{"compound": "silver", "space_group": "No. 225", "system": "suspended (111)-oriented film, 4.03 nm in thickness,, 17 atomic layers", "method": "RPBE on rescaled r2SCAN geometries", "remark": "this method missed its lab check on elements' work functions", "work function [eV]": 4.17}
{"compound": "reaction Ru(tmm)(CO)3* → Ru(CH2C(CH)CH2)(CO)3* + H* on Ru(0001) precovered with 10.1 H per nm²", "system": "1.59 nm² cell, tmm: trimethylenemethane", "method": "harmonic transition-state theory on r2SCAN+rVV10//rev-vdW-DF2", "remark": "the same calculation in rev-vdW-DF2 missed its lab check on clean surfaces' barriers; an adsorbed state may be short-lived; the search may have missed a lower arrangement of the layer; may be too fast, as any rise to the separated fragments isn't counted", "log10 of the forward rate coefficient in s⁻¹ at 200 °C": 12.0, "log10 of the forward rate coefficient in s⁻¹ at 300 °C": 12.2, "log10 of the forward rate coefficient in s⁻¹ at 400 °C": 12.4}
{"compound": "Si4O5N2 with an amorphous structure", "system": "one Ne atom, at one cell's lowest site, centred 2.85 Å from the nearest atom of the undisturbed glass, closest contact Ne to O 2.87 Å, at rest", "method": "r2SCAN+rVV10", "remark": "a learned potential made the glass", "ω_harm of the guest (highest mode, fixed host) [cm^-1]": 100, "guest harm. vib. freq. (2nd highest, glass fixed) [cm^-1]": 60, "3rd highest harmonic frequency of the guest (host atoms fixed) [cm^-1]": 40}
{"compound": "boron suboxide", "space_group": "No. 166", "method": "rev-vdW-DF2", "mean atomic volume [A^3/atom]": 7.3, "experimental value": "volume = 7.34 Å³/atom (diffraction)"}
{"compound": "gaseous Y(iPr-fmd)2", "system": "name: bis(N,N'-diisopropylformamidinato)yttrium", "method": "ωB97M-V//ωB97X-D3(BJ)", "remark": "not checked against measurements", "vertical ionization potential [eV]": 4.32, "first adiabatic ionization energy [eV]": 3.92}
{"compound": "dissociative electron attachment to gas-phase InCl3(OH2) yielding InCl2(OH2)⁻ + Cl", "method": "CCSD(T)//ωB97X-D3(BJ)", "remark": "not checked against measurements", "thermodynamic threshold energy at 0 K [eV]": 0.65}
{"compound": "ruthenium aluminide", "space_group": "No. 221", "system": "phosphorus at an interstitial site (P_i)", "method": "PBEsol + defect scattering theory", "remark": "not checked against measurements; a host atom left its site as it relaxed", "dilute-limit defect resistivity per at.% [μΩ cm per at.%]": 4.00}
{"compound": "reaction N2* → 2 N* on Si-terminated hexagonal MoSi2(10-11)", "method": "harmonic transition-state theory on rev-vdW-DF2", "remark": "this method missed its lab check on barriers; the surface itself rearranges", "log10 of the forward rate coefficient in s⁻¹ at 200 °C": 5.3, "log10 of the forward rate coefficient in s⁻¹ at 300 °C": 6.5, "log10 of the forward rate coefficient in s⁻¹ at 400 °C": 7.3}